Ta in Im-3m; EAM (force field); volume 18.0 Å³/atom; vs experiment: volume = 18.01 Å³/atom (diffraction)
PdNiGe in Pmn21; PET-OMat-S (machine-learned potential) (remark: doubtful: it relaxed to a cell whose proportions differ from the given one's by over 8%); formation energy -0.34 eV/atom
WSSe, freestanding sheet; DFT (PBE) (remark: doubtful); electron affinity 3.19 eV
tetragonal Sr2ZrTiO6 in P4mm; DFT (PBE); volume 13.7 Å³/atom
hexagonal LaAlO3 in P6_3/mmc; DFT (PBEsol); energy relative to the I4/mcm structure 274.4 meV/atom
Cu3In2AlO6 in C2/m, +3% biaxial strain in the (010) plane; DFT (PBEsol); mean electron effective mass 0.48 m_e
LuSc4N5 in I4/m; HSE03; calculated smallest direct gap 1.483 eV
monoclinic NaLiAl2O4 in Pc, (100) in-plane biaxial strain of -2%; HSE06@PBE; calculated smallest direct gap 6.186 eV
MoS2, sheet; HSE06 hybrid DFT; ionization energy 6.40 eV
Hf2ZrTiO8 in Pm; GW (G₀W₀@PBE); calculated band gap 4.87 eV
orthorhombic MnCoPd3Pt3 in Pmm2, at the lattice parameters of MnCoPd3Ni3; PW91; density of states within about 0.2 eV of the Fermi level 1.080 states/eV per atom; spin polarisation near the Fermi level -26.58 %; largest spin moment on one atom 3.643 μB
hexagonal NbSeS in P-6m2; MACE-MPA-0 (machine-learned potential) (remark: doubtful: it includes the strain energy of another functional's geometry); formation energy -0.91 eV/atom
cubic Sr2HfPbO6 in Fm-3m, at 3 GPa; DFT (PBEsol); volume 14.1 Å³/atom
C15 NbCr2 in Fd-3m, (111) in-plane biaxial strain of +2%; DFT (PBE); volume 14.2 Å³/atom; vs experiment: unstrained NbCr2 (Fd-3m): volume = 14.13 Å³/atom (diffraction)
Li2MgPb in Fm-3m; rev-vdW-DF2; volume 19.6 Å³/atom; vs experiment: volume = 19.49 Å³/atom (diffraction)
trigonal AlB2As3 in P3m1; DFT (PBEsol); shear modulus (Hill average) 70.66 GPa; Young's modulus (Hill average) 172.4 GPa; elastic constant C11 196.8 GPa; elastic constant C12 43.05 GPa; elastic constant C13 48.14 GPa; elastic constant C33 258.5 GPa